Computed values

According to AM05, Ir2P (space group Fm-3m) has a bulk modulus B of 310 GPa. Measurements on Ir2P (Fm-3m) find a bulk modulus of 306 GPa (cubic anti-fluorite (CaF2-type), 300 K, synchrotron powder XRD in diamond anvil cell).
According to r2SCAN, In2AlAsSb2 (space group No. 44) (P = 3 GPa) has a unit cell dimension a of 4.340 Å, a unit-cell edge length b of 13.12 Å, a c-axis length of 6.144 Å, a density of 5.459 g/cm^3, an average nearest-neighbor distance ⟨dNN⟩ of 2.577 Å and a shortest Al nearest-neighbour distance of 2.494 Å.
According to LDA, ordered Ge0.125Si0.875 (space group No. 25) ([100], [010] shear strain component = +3%) has an E(ε) − E(0) of 2.781 meV atom⁻¹ and a shear stress σs of 1.499 GPa.
According to PBEsol, CsHgAs3O6 (space group No. 146) has a unit cell dimension a of 9.763 Å, a c-axis length of 7.981 Å, a density of 4.947 g/cm^3 and an average nearest-neighbor distance ⟨dNN⟩ of 1.912 Å.